{"formula": "CuO", "sg": "P42/mmc", "xc": "WC", "volume [Å³ per atom]": 11, "experiment": "CuO (C2/c): volume = 10.13 Å³/atom (diffraction)"}